formula & symmetry & method & mean atomic volume [Å³ per atom] & experimental value \\
\hline
HfPtSi2 & Pmc21, orthorhombic & PET-MAD-S 1.6 (machine-learned potential) & 16.3 & - \\
rock-salt LiH & - & PBEsol+D3(BJ) & 7.3 & volume = 8.45 Å³/atom (diffraction) \\